Task: estimate the DFT (PBE) result for HfSSe [R3m] (uniaxial strain ∥ [1-100]: +2%).
Answer: volume 25 Å³ per atom

Q: What does DFT (PBE) give for MnP-type NiSi (+2% biaxial (001) strain at constant perpendicular cell length)?
A: The mean distance to the nearest neighbour is 2.311 Å, the shortest distance from Ni to its first shell of neighbours is 2.311 Å and the longest distance from Ni to its first shell of neighbours is 2.738 Å.

Q: What does r2SCAN meta-GGA give for GeTaCSn [Pmm2]?
A: The density is 8.163 g/cm³, the mean distance to the nearest neighbour is 2.249 Å, the lattice constant a is 3.283 Å, the lattice constant b is 3.776 Å, the lattice constant c is 6.306 Å and the mean distance from the Ta site to its 2 nearest neighbours is 2.080 Å.

Q: What does DFT (PBEsol) give for SnSi$_3$O$_8$ [Immm] (+1.5% equibiaxial strain in (010)) (remark: without LO-TO splitting)?
A: The highest zone-center phonon is 876 cm⁻¹.

Task: estimate the revPBE result for a nanosheet of SnS (in the unit cell of SnSe).
Answer: theoretical smallest direct gap 1.697 eV

Q: What does DFT (PBEsol) give for Pb$_4$As$_2$O [I4/mmm]?
A: The volume is 25 Å³ per atom.

Task: estimate the DFT (PBE) result for NiIr$_{11}$ [P-6m2] (uniaxial strain ∥ [1-100]: +2.4%).
Answer: theoretical band gap 0.0 eV

Task: estimate the PET-OMat-S+D3(BJ) (machine-learned potential) result for WMoS4 [P-6m2] (+2.25% biaxial strain in the (0001) plane) (remark: without LO-TO splitting).
Answer: highest zone-center phonon 453 cm⁻¹

Q: What does DFT (PBE) give for Al$_5$C$_3$N [P6$_3$mc]?
A: The theoretical smallest direct gap is 1.519 eV.

Task: estimate the DFT (PBEsol) result for D023 Al$_3$Hf (uniaxial strain ∥ [001]: +1%).
Answer: theoretical band gap 0.0 eV
When unstrained Al3Hf (I4/mmm) is measured, the band gap is 0 eV (metallic, no gap).

Q: What does PET-OMAD-S (machine-learned potential) give for cubic perovskite AlLaO$_3$ (+3% uniaxial deformation along [110], cell otherwise fixed)?
A: The energy relative to the unstrained cell is 10.90 meV/atom and the uniaxial stress, positive in tension is 9.908 GPa.

Task: estimate the PBE0@PBE result for Na2GeS3 [Cmc21] (on the lattice of Ag2GeS3).
Answer: theoretical band gap 4.0 eV

Task: estimate the DFT (PBE) result for GeTiO3 [Amm2] (at 8 GPa).
Answer: longest distance from Ge to its first shell of neighbours 1.938 Å and change in volume -7.378 %

Q: What does r2SCAN meta-GGA give for MoTi [Pm-3m]?
A: The bulk modulus is 180 GPa.

Q: What does WC give for Al$_5$P$_4$As [I-4m2] (remark: doubtful)?
A: The electron effective mass is 0.33 electron masses.

Q: What does PBEsol0 give for TaAlO$_4$ [Cmc2$_1$] (uniaxial strain ∥ [001]: -3%)?
A: The theoretical band gap is 5.3 eV.

Q: What does optB88-vdW give for a nanosheet of ZrSe$_2$ (in the unit cell of ZrS$_2$)?
A: The electron affinity is 5.4 eV.

Task: estimate the DFT (PBE) result for HfSnS$_2$Se$_2$ [P-3m1] (remark: doubtful: it includes the strain energy of another functional's geometry).
Answer: formation energy -0.8 eV per atom

Q: What does SevenNet-0 (machine-learned potential) give for GdCe$_2$O$_3$ [P-3m1]?
A: The volume is 15 Å³ per atom.

Q: What does DFT (PBE) give for Sc$_2$PBr [P4/mmm] (at 12 GPa)?
A: The theoretical band gap is 0.0 eV.

Task: estimate the r2SCAN meta-GGA result for Zr$_2$LaKO$_6$ [I-42m] (-3.6% equibiaxial strain in (001)).
Answer: electron effective mass 1.10 electron masses

Task: estimate the WC result for Sn$_4$Cu$_3$Au$_4$Pd [C2/m] (uniaxial strain ∥ [010]: -0.8%).
Answer: density of states within about 0.4 eV of the Fermi level 0.352 states/eV per atom

Q: What does PET-MAD-S 1.6 (machine-learned potential) give for a nanosheet of ZnPbTe$_2$ (ε$_{biax}$ = +0.5% in plane)?
A: The energy relative to the unstrained cell is 0.422 meV/atom and the mean in-plane stress, positive in tension is 0.327 N/m.

Task: estimate the r²SCAN+rVV10 result for SnInAg$_2$ [Cmmm] (remark: doubtful: it includes the strain energy of another functional's geometry).
Answer: formation energy 0.1 eV per atom

Q: What does DFT (PBE) give for InCuTe$_2$ [R-3m] (remark: without LO-TO splitting)?
A: The highest zone-center phonon is 131 cm⁻¹.

Task: estimate the DFT (PBE) result for Zn$_4$YBa$_2$O$_8$ [Cmmm] (in the unit cell of Ba$_2$YCu$_4$O$_8$) (remark: doubtful: the average over energy may be far from the value at the Fermi level itself, and can even change the other way).
Answer: density of states within about 0.4 eV of the Fermi level 0.202 states/eV per atom

Task: estimate the PET-OMat-S (machine-learned potential) result for ZrC [P6$_3$/mmc].
Answer: volume 15 Å³ per atom
When ZrC (Fm-3m) is measured, the volume is 12.98 Å³/atom (298 K, diffraction).

Task: estimate the DFT (PBEsol) result for TlMgGe [P6$_3$mc].
Answer: volume 25 Å³ per atom

Q: What does SevenNet-l3i5+D3(BJ) (machine-learned potential) give for In$_2$PAs [P-4m2] (uniaxial strain ∥ [001]: -2%)?
A: The energy relative to the unstrained cell is 2.032 meV/atom and the uniaxial stress, positive in tension is -1.188 GPa.

Task: estimate the MACE-MPA-0 (machine-learned potential) result for Sn$_2$Ni$_3$Sb$_2$ [Cm] (+1.5% equibiaxial strain in (001)).
Answer: energy relative to the unstrained cell 3.631 meV/atom and mean in-plane stress, positive in tension 2.051 GPa

Task: estimate the DFT (PBEsol) result for CrTiN$_2$ [P4/mmm] (-1.2% equibiaxial strain in (110)).
Answer: strain normal to the (110) plane 0.513 %

Task: estimate the GFN1-xTB (tight binding) result for Ga$_2$AlAs$_3$ [P3m1] (remark: without LO-TO splitting).
Answer: highest zone-center phonon 327 cm⁻¹